DFT results

Compound  Symmetry  Case  Functional  Remark  Top optical phonon [cm⁻¹]  measured
C3GeNbW  P3m1, no. 156  -  r²SCAN  without LO-TO splitting  679  -
Sc2O3  P63/mmc  -  HSE  without LO-TO splitting  681  Sc2O3 (Ia-3): highest zone-centre phonon = 669 cm⁻¹ (powder, Raman)
As4BGa2In  R3m, no. 160  -2.4% biaxial strain in the (0001) plane, other dimensions held  PET-MAD-S 1.6 (machine-learned potential)  without LO-TO splitting  638  -
Hf2Rh  I4/mcm  -  MACE-MPA-0 (machine-learned potential)  without LO-TO splitting  202  -
LaPdSn2Si  I4mm  -  r²SCAN  without LO-TO splitting  346  -
MnIn  Pm-3m  -  r²SCAN  not the ground state; without LO-TO splitting  173  -
Mo4Nb  R-3m, no. 166  on the lattice of VMo4  GGA-PBEsol  without LO-TO splitting  279  -
AgAlPbTe3  Cm, no. 8  on the lattice of AgCdAlTe3  GGA-PBEsol  without LO-TO splitting  356  -
Fe2Pt  Fm-3m, no. 225  -  HSE  without LO-TO splitting  197  -
Cu4HfZn  F-43m, no. 216  -  HSE  without LO-TO splitting  337  -
Al3GaN2P2  P3m1, no. 156  +4.5% biaxial strain in the (0001) plane  vdW-DF2  without LO-TO splitting  643  -
CoSnSi  P21/m  -  MACE-MPA-0 (machine-learned potential)  without LO-TO splitting  312  -
PbSe (lead selenide)  P21/m, no. 11  at 1.5 GPa  r²SCAN  without LO-TO splitting  166  -
PbSi7  R3  -  PET-OMAD-S (machine-learned potential)  without LO-TO splitting  463  -
CaV2O6 (calcium metavanadate)  C2/m, no. 12  +0.5% uniaxial strain along [001]  r²SCAN  without LO-TO splitting  1002  unstrained CaV2O6 (C2/m): highest zone-centre phonon = 958 cm⁻¹ (powder, Raman spectroscopy)
CuInS2  P3m1, no. 156  on the lattice of YCuS2  r²SCAN  without LO-TO splitting  336  unstrained CuInS2 (I-42d): highest zone-centre phonon = 328 cm⁻¹ (infrared spectroscopy)